Compound; Space group; Case; Method; Remark; Result; experimental value
orthorhombic TaNbAsP; Imm2, #44; (010) surface, thickness t = 8.5 Å; optB88-vdW; -; electronic DOS in a window of about ±0.2 eV centered on the Fermi energy 0.704 states/eV per atom; -
hexagonal BaAu5; P6/mmm, #191; Sr-on-Ba substitution (Sr_Ba), 1 out of 6; DFT-PBEsol; doubtful; electronic DOS in a window of about ±0.4 eV centered on the Fermi energy 0.356 states/eV per atom; -
cubic TiH2; -; neutral H monovacancy (V_H), supercell size: 48 atoms; DFT-PBE; -; electronic DOS in a window of about ±0.4 eV centered on the Fermi energy 0.463 states/eV per atom; -
trigonal Al4Te2SeS; P3m1, #156; -; PBE+D3(BJ); -; "density ρ 3.700 g/cm3; mean distance to the closest neighbouring atom 2.518 angstrom; a 3.856 angstrom; cell parameter along the c axis 16.53 angstrom; average distance d_avg from Al to the 4 nearest atoms 2.540 angstrom"; -
TiSe2; -; Hf-on-Ti substitution (Hf_Ti) in a sheet, 14.3% Hf substitution; GFN1-xTB (tight binding); -; electronic DOS in a window of about ±0.4 eV centered on the Fermi energy 0.964 states/eV per atom; -
ScFeCl6; -; sheet; HSE03; -; electron affinity 5.85 eV; -
monoclinic Ta3Nb4VC8; Cm, #8; -; MACE-MPA-0 (machine-learned potential); -; Debye temperature derived from elastic moduli 429.3 K; -
tetragonal Ga2AlPAs2; I-4m2, #119; (100) surface, thickness t = 5.9 Å; revPBE+D3; doubtful: it includes the strain energy of another functional's geometry; surface formation energy 0.99 J m⁻²; -
orthorhombic SnSi2Ge3; Imm2, #44; (010) surface, H-capped slab of thickness 18.2 Å; PBE0@PBE; -; electron affinity 3.06 eV; -
wurtzite AlN; P6_3mc, #186; -; PBE+D2; doubtful: it includes the strain energy of another functional's geometry; formation enthalpy -1.53 eV per atom; formation enthalpy -318.4 kJ/mol, or -1.65 eV/atom (wurtzite, 300 K)
SnS; Pnma; -; DFT-PBE; -; volume 25.9 Å3/atom; volume 24.31 Å³/atom (diffraction)
NiFe; R-3m; (10-10) surface, 3.6 Å film; DFT-PBEsol; -; "mean distance to the closest neighbouring atom 2.377 angstrom; distance between the top and bottom atomic planes of the slab 2.669 angstrom; minimum interatomic distance 2.369 angstrom"; -
trigonal AlWCN; P3m1, #156; (11-20) surface, thickness t = 9.4 Å; DFT-PBE; -; calculated band-gap energy 0.00 eV; -
wurtzite ZnSe; -; S-on-Se substitution (S_Se), 1 out of 18; HSE06@PBE; -; "calculated maximum gap around the Fermi energy 2.439 eV; calculated HOMO-LUMO gap 2.439 eV"; undoped ZnSe (wurtzite, P63mc): band gap 2.8 eV (300 K, direct)
HfTiSi4; Amm2; neutral Ti vacancy, 30-atom cell; rev-vdW-DF2; -; electronic DOS in a window of about ±0.4 eV centered on the Fermi energy 0.242 states/eV per atom; -
monoclinic Ni2CuAu5; P2/m, #10; -; PET-OMat-S (machine-learned potential); -; compression modulus 147 GPa; -
orthorhombic LiBiSeTe; Pmn2_1, #31; (100) surface, thickness t = 6.7 Å; DFT (LDA); doubtful: it includes the strain energy of another functional's geometry; surface formation energy 0.46 J m⁻²; -
orthorhombic GaAlPAs; Pmm2, #25; neutral As antisite on the Al site (As_Al) (site 3 of 3), supercell size: 24 atoms; DFT-r2SCAN; -; "calculated maximum gap around the Fermi energy 0.357 eV; calculated HOMO-LUMO gap 0.000 eV"; -
ilmenite-type ZnGeO3; -; neutral F interstitial (F_i), relative to the pure elements, supercell of 40 atoms; DFT-r2SCAN; doubtful: it includes the strain energy of another functional's geometry; formation energy E_f 2.54 eV; -
trigonal Pt2Ni; P-3m1, #164; (0001) surface, thickness t = 6.5 Å; WC; -; E_vac − E_F 5.46 eV; -
Zr2Ga; I4/mcm; (101) surface, 10.5 Å film; DFT-PBEsol; -; E_vac − E_F 3.67 eV; -
monoclinic ZrTiMoSi6; P2, #3; Hf-on-Zr substitution (Hf_Zr), 1 out of 4; MACE-MPA-0 (machine-learned potential); -; ΔE_sub 0.11 eV; -
chalcopyrite CuGaSe2; -; -; PET-OMat-S (machine-learned potential); -; volume 22.6 Å3/atom; volume 21.76 Å³/atom (293 K, diffraction)
rhombohedral Ge2Si3; R3m, #160; Al-on-Si substitution (Al_Si) (site 5 of 6), 1 out of 24; DFT-PBE; -; "a 3.952 angstrom; cell parameter along the c axis 48.56 angstrom; mean distance between the dopant and its 4 nearest neighbours 2.459 angstrom; relative change in volume per atom 0.540 %"; -